MgZn2WN4 (space group I-42m); r2SCAN; lattice constant a: 4.699 Å; lattice parameter c: 8.964 Å
Nb$_{2}$TiSi$_{2}$ (space group P4/mbm), Ge incorporated on the Si sublattice, 1 in every 12 substituted; r2SCAN; lattice constant a: 6.676 Å; lattice parameter c: 3.500 Å; average distance from the impurity site to the 9 nearest atoms: 2.637 Å; volume change per atom: 0.467 %
Pt$_{12}$FeHf$_{3}$ (space group P4/mmm); r2SCAN; lattice constant a: 3.984 Å; lattice parameter c: 15.88 Å
MgRh2In (space group Fm-3m), Pt substituting for Rh, 1 in 16; r2SCAN; lattice constant a: 6.303 Å; average distance from the impurity site to the 8 nearest atoms: 2.753 Å; volume change per atom: 0.286 %
Rb$_{2}$GeCl$_{4}$Br$_{2}$ (space group I4/mmm), S incorporated on the Cl sublattice, 1 in every 16 substituted; r2SCAN; lattice constant a: 7.403 Å; lattice parameter c: 9.935 Å; d$_{avg}$ (doped site to nearest atom): 2.265 Å; volume change per atom: 2.708 %
Cu$_{4}$Au$_{4}$Ge (space group I4/mmm), Cd incorporated on the Au sublattice, 1 in every 12 substituted; r2SCAN; lattice constant a: 8.622 Å; lattice parameter c: 3.644 Å; average distance from the impurity site to the 12 nearest atoms: 2.864 Å; volume change per atom: 0.506 %
AuHS (space group Aem2); r2SCAN+D3(BJ); lattice constant a: 4.899 Å; lattice parameter b: 7.076 Å; lattice parameter c: 6.189 Å
V2RhPt5 (space group Pbam), Pd substituting for Pt (site 1 of 3), 1 in 20; r2SCAN (remark: doubtful); lattice constant a: 5.494 Å; lattice parameter b: 11.00 Å; lattice parameter c: 3.857 Å; average distance from the impurity site to the 12 nearest atoms: 2.744 Å; volume change per atom: -0.069 %
ReCoSr$_{2}$O$_{6}$ (space group P2$_{1}$/c); r2SCAN (remark: not the ground state); lattice constant a: 5.592 Å; lattice parameter b: 5.563 Å; lattice parameter c: 9.632 Å
Hf$_{4}$MgN$_{5}$, (001) surface slab, film thickness ~9 Å, {100}-oriented with respect to the parent cubic axes; PBEsol; lattice constant a: 7.079 Å; avg. NN distance r$_{NN}$: 2.154 Å; thickness d from the bottommost to the topmost atom: 6.793 Å
Ni$_{5}$Pt$_{3}$ (space group Cmmm); r2SCAN; lattice constant a: 7.201 Å; lattice parameter b: 7.465 Å; lattice parameter c: 3.734 Å
GaZn$_{3}$Sr (space group I4mm), Al incorporated on the Ga sublattice, 1 in every 5 substituted; r2SCAN; lattice constant a: 4.338 Å; lattice parameter c: 10.71 Å; average distance from the impurity site to the 5 nearest atoms: 2.594 Å; volume change per atom: 0.473 %
Zn$_{3}$Cd$_{3}$S$_{5}$Se (space group P1), Li incorporated on the Zn sublattice (site 1 of 3), 1 in every 6 substituted; r2SCAN; lattice constant a: 3.943 Å; lattice parameter b: 6.672 Å; lattice parameter c: 10.62 Å; average distance from the impurity site to the 4 nearest atoms: 2.469 Å; volume change per atom: -0.380 %
NbScSr$_{2}$O$_{6}$ (space group C2/m); r2SCAN; lattice constant a: 9.852 Å; lattice parameter b: 5.699 Å; lattice parameter c: 5.731 Å
Cd4MgSTe2Se2 (space group C2/m); r2SCAN; lattice constant a: 12.84 Å; lattice parameter b: 5.779 Å; lattice parameter c: 9.154 Å; crystal density: 6.301 g cm⁻³; avg. NN distance r$_{NN}$: 2.771 Å; mean bond length at the Mg site for 6-fold coordination: 2.854 Å
SnCo$_{2}$Ge (space group P2$_{1}$/c); PBEsol; lattice constant a: 6.820 Å; lattice parameter b: 6.263 Å; lattice parameter c: 5.370 Å; crystal density: 8.954 g cm⁻³; avg. NN distance r$_{NN}$: 2.369 Å; conventional unit-cell parameter β: 90.11 deg
Sc2InF7 (space group Cmmm), Hf substituting for Sc, 1 in 8; r2SCAN; lattice constant a: 6.572 Å; lattice parameter b: 10.82 Å; lattice parameter c: 4.084 Å; average distance from the impurity site to the 7 nearest atoms: 2.060 Å; volume change per atom: 1.574 %
FeCu$_{2}$GeSe$_{4}$ (space group Fmm2), Zn incorporated on the Cu sublattice, 1 in every 8 substituted; PBEsol; lattice constant a: 7.844 Å; lattice parameter b: 7.860 Å; lattice parameter c: 11.01 Å; average distance from the impurity site to the 4 nearest atoms: 2.438 Å; volume change per atom: 1.175 %
CuMgKS$_{2}$ (space group P-1); HSE06; lattice constant a: 7.112 Å; lattice parameter b: 5.453 Å; lattice parameter c: 6.505 Å
CuTa$_{4}$Te$_{4}$Se$_{4}$ (space group F-43m); r2SCAN; lattice constant a: 10.86 Å
Mo$_{3}$Nb$_{2}$Ta (space group Cmm2), vanadium incorporated on the Ta sublattice, 1 in every 4 substituted; r2SCAN; lattice constant a: 3.193 Å; lattice parameter b: 4.584 Å; lattice parameter c: 13.54 Å; average distance from the impurity site to the 8 nearest atoms: 2.751 Å; volume change per atom: -1.123 %
rhombohedral perovskite GaLaO$_{3}$; r2SCAN; lattice constant a: 5.531 Å; lattice parameter c: 13.35 Å [measured: a = 5.579, c = 13.54 Å (high-temperature, LaAlO3 type, high-temperature phase, hexagonal axes)]
Cr$_{2}$Ti$_{4}$C$_{3}$N$_{3}$ (space group P3m1), Cl incorporated on the C sublattice (site 3 of 3), 1 in every 12 substituted; PBEsol; lattice constant a: 3.006 Å; lattice parameter c: 14.44 Å; average distance from the impurity site to the 6 nearest atoms: 2.351 Å; volume change per atom: 1.735 %
1T'-TaTe2 (space group C2/m); r2SCAN+D3(BJ); lattice constant a: 14.81 Å; lattice parameter b: 3.660 Å; lattice parameter c: 9.456 Å [measured: a = 14.76, b = 3.63, c = 9.32 Å (X-ray diffraction at room temperature, on the paper's own axes)]
Zn$_{4}$Ru (space group I4/m); r2SCAN; lattice constant a: 6.289 Å; lattice parameter c: 3.445 Å
CuNb$_{4}$Si (space group P4/mcc), Au incorporated on the Cu sublattice, 1 in every 4 substituted; r2SCAN; lattice constant a: 6.261 Å; lattice parameter c: 5.034 Å; average distance from the impurity site to the 10 nearest atoms: 2.699 Å; volume change per atom: 1.779 %
Al$_{2}$NiRu$_{2}$Nb (space group Amm2); r2SCAN; lattice constant a: 3.121 Å; lattice parameter b: 4.198 Å; lattice parameter c: 12.61 Å; crystal density: 8.196 g cm⁻³; avg. NN distance r$_{NN}$: 2.578 Å; smallest interatomic separation: 2.549 Å
Al$_{3}$Mn (space group I4/mmm); PBEsol; lattice constant a: 3.748 Å; lattice parameter c: 7.838 Å
VZr$_{2}$Se$_{6}$ (space group R-3); r2SCAN+D3(BJ); lattice constant a: 6.368 Å; lattice parameter c: 18.26 Å; crystal density: 5.494 g cm⁻³; avg. NN distance r$_{NN}$: 2.584 Å; avg. interlayer spacing: 6.087 Å
Pd$_{4}$Pt (space group I4/m); r2SCAN; lattice constant a: 6.189 Å; lattice parameter c: 3.906 Å; crystal density: 13.78 g cm⁻³; avg. NN distance r$_{NN}$: 2.758 Å; smallest interatomic separation: 2.757 Å
AlCoMn$_{2}$ (space group F-43m); r2SCAN (remark: doubtful: the run may have ended in a false, metastable or unconverged electronic or spin state); lattice constant a: 5.906 Å [measured: a = 5.839 Å (inverse Heusler, arc-melted)]
In$_{2}$Sc$_{6}$O (space group Fm-3m), Pb incorporated on the In sublattice, 1 in every 8 substituted; r2SCAN; lattice constant a: 8.981 Å; average distance from the impurity site to the 12 nearest atoms: 3.193 Å; volume change per atom: 0.198 %